We ran MS0 on HfTiGe2C4 [P3m1] (remark: doubtful) and found that its mean electron effective mass is 0.81 electron masses.
We ran r2SCAN+SOC on ZrPt₂Se₅Te [No. 8] (remark: doubtful: it includes the strain energy of another functional's geometry) and found that its formation energy is -0.71 eV per atom.
We ran optB88-vdW on CdSnGeZnO4 [Pm] and found that its mean electron effective mass is 0.26 electron masses.
We ran r2SCAN on K₂NaIrH₆ [No. 225] and found that its mean electron effective mass is 0.49 electron masses.
When In₅N₂PAs₂ [No. 160] is calculated with r2SCAN, the volume is 22.3 Å³ per atom.
When Cu₃PtNi₂ [No. 156] is calculated with HSE06, the volume is 12.6 Å³ per atom.
When Ca₂AuN [No. 166] is calculated with PBEsol (remark: doubtful), the mean electron effective mass is 0.13 electron masses.
When SrPH [No. 160] is calculated with PBEsol, the static dielectric constant is 13.3.
We ran r2SCAN on Ca₂LaSc [No. 99] and found that its formation energy is 0.08 eV per atom.
We ran r2SCAN on Hf₃SnO₈ [No. 215] and found that its bulk modulus is 246 GPa.
We ran LDA on ordered Na₀.₅Li₀.₅SnBr₃ [No. 146] and found that its mean electron effective mass is 0.87 electron masses.
When ordered In₀.₅Ga₀.₅BN₂ [No. 121] (+0.8% uniaxial strain along [001]) is calculated with r2SCAN, the energy relative to the unstrained cell is 0.616 meV/atom and the uniaxial stress, positive in tension is 2.875 GPa.
Experimentally, CuAl (C2/m) has a resistivity of 8.7 μΩ cm (295 K). We ran r2SCAN on CuAl [No. 67] and found that its resistivity at 300 K is 7.2 μΩ cm.
We ran AK13 on Mg₃Zn₃S₅Se [No. 156] and found that its calculated band gap is 3.45 eV.
When LaCuO3 [R-3c] (+2.4% uniaxial strain along [11-20], other dimensions held) is calculated with MS2, the calculated band gap is 0.00 eV.
When GeSi5C6 [Pmm2] is calculated with PBEsol, the bulk modulus is 215 GPa.
When HfMoGe₄ [No. 12] is calculated with WC, the density of states within about 0.2 eV of the Fermi level is 0.316 states/eV per atom.
We ran PET-OMat-S+D3(BJ) (machine-learned potential) on ordered In₀.₅Ga₀.₅SeI [No. 8] (-1.5% biaxial strain in the (010) plane) (remark: without LO-TO splitting) and found that its highest zone-center phonon frequency is 249 cm⁻¹.
We ran HSE12 on MgYAu2Cd2 [P-3m1] (+1.5% biaxial strain in the (0001) plane) and found that its calculated band gap is 0.00 eV.
When CaTaNO₂ [No. 140] is calculated with mBEEF, the volume is 12.2 Å³ per atom.
When Ni₃ZnAl₂ [No. 123] is calculated with HSE06, the calculated band gap is 0.00 eV.
When Sr2Mg2Ag2Si3Ge [C2] is calculated with PET-MAD-S 1.6 (machine-learned potential), the lowest optical phonon at the zone centre (negative if imaginary) is 80.82 cm⁻¹.
We ran PBEsol on Sc₂CrMn₂Fe [No. 12] (remark: doubtful) and found that its calculated band gap is 0.00 eV.
We ran SOGGA on InB₄N₃P₂ [No. 8] and found that its volume is 9.8 Å³ per atom.